Simulation summary

crystal	symmetry	case	theory	result	measured
stannite Cu2HgSnSe4	I-42m	+1.5% uniaxial strain along [001]	r2SCAN	V/N 24.8 Å3/atom	unstrained Cu2HgSnSe4 (I-42m): volume 24.25 Å³/atom (diffraction)
nisbite (NiSb₂)	-	-	r2SCAN	V/N 21.1 Å3/atom	volume 20.95 Å³/atom (diffraction)
C	Fd-3m	at 6 GPa	PBEsol	hole conductivity effective mass (directional harmonic mean) 0.339 m₀	C (diamond, Fd-3m) at ambient pressure: hole mass 0.75 m_e (300 K, density-of-states)
trigonal Mg₆S₄TeSe	P3	-	mBJ	theoretical bandgap 4.07 eV	-